DFT results

We ran vdW-DF-C09 on Ag2CdGeSeTe3 (#8) (-1% uniaxial strain along [100]) (remark: doubtful: the gap is so narrow that the bands may be crossed or inverted) and found that its theoretical electronic band gap is 0.1 eV.
When Pb3ZnSTe2Se (#6) (-2.4% uniaxial strain along [001]) is calculated with HSE06, the theoretical electronic band gap is 1.2 eV.
When GaAl4As2P3 (I-4m2) is calculated with HSE06, the theoretical electronic band gap is 2.1 eV.
We ran HSE06 on cubic perovskite BaNbO3 (#221) (at 10 GPa) and found that its theoretical electronic band gap is 0.0 eV.
We ran LDA on hexagonal InGaO3 (P63/mmc) (-2.25% uniaxial strain along [11-20], other dimensions held) and found that its theoretical electronic band gap is 1.7 eV. Experiment gives unstrained InGaO3 (β-Ga2O3 type, C2/m) a band gap of 3.3 eV (approximate).
When Pt (#166) is calculated with HSE06, the theoretical electronic band gap is 0.0 eV. Measurements on Pt (Fm-3m) find a band gap of 0 eV (a metal, no gap).
We ran HSE06 on In4AlAs5 (#119) and found that its theoretical electronic band gap is 0.8 eV.
When Sr2Ca2IBr7 (Cm) is calculated with HSE06+D3, the theoretical electronic band gap is 5.3 eV.
When Ba3Sb2O8 (#166) (+2.4% biaxial strain in the (0001) plane) is calculated with AK13, the theoretical electronic band gap is 4.1 eV.
We ran HSE06 on WRuNi2 (#123) and found that its theoretical electronic band gap is 0.0 eV.
When ZrTiRuN3 (#149) is calculated with HSE06, the theoretical electronic band gap is 0.0 eV.
When LaInTe2 (#38) is calculated with HSE06, the theoretical electronic band gap is 0.4 eV.